{"formula": "In3GaPAs3", "sg": "P3m1", "xc": "optB88-vdW", "volume per atom [Å³ per atom]": 27.6}
{"formula": "CTe2", "sg": "Pa-3", "xc": "rVV10", "volume per atom [Å³ per atom]": 34.8}
{"formula": "Cu4Sn", "sg": "I4/m", "case": "-1.6% biaxial strain in the (001) plane", "xc": "hybrid DFT (HSE06)", "volume per atom [Å³ per atom]": 13.8}
{"formula": "Mg3HgTe4", "sg": "P-43m", "case": "at 8 GPa", "xc": "rev-vdW-DF2", "volume per atom [Å³ per atom]": 29.3}
{"formula": "CdSbO2Cl", "sg": "P21/m", "xc": "r²SCAN+D4", "volume per atom [Å³ per atom]": 17.9}
{"formula": "Zr4SnPN2", "sg": "#187", "xc": "DFT (r2SCAN)", "volume per atom [Å³ per atom]": 16.3}
{"formula": "MgHg3S2Te2", "sg": "R3m", "case": "-1% biaxial strain in the (0001) plane", "xc": "DFT (r2SCAN)", "volume per atom [Å³ per atom]": 29.8}
{"formula": "BaRaSr4S6", "sg": "#12", "xc": "DFT (r2SCAN)", "volume per atom [Å³ per atom]": 29.8}
{"formula": "A15 V3Si", "sg": "Pm-3n", "case": "-1% uniaxial strain along [110]", "experiment": "unstrained V3Si (Pm-3n): volume 13.03 Å³/atom (diffraction)", "xc": "r²SCAN+D3(BJ)-ATM", "volume per atom [Å³ per atom]": 12.6}
{"formula": "BaCaAu2Sb2", "sg": "#164", "xc": "hybrid DFT (HSE06)", "volume per atom [Å³ per atom]": 28.2}
{"formula": "SiTe2", "sg": "#72", "xc": "HSE06+D3(BJ)", "volume per atom [Å³ per atom]": 31.1}
{"formula": "LaTi3", "sg": "#187", "xc": "DFT (r2SCAN)", "volume per atom [Å³ per atom]": 20.8}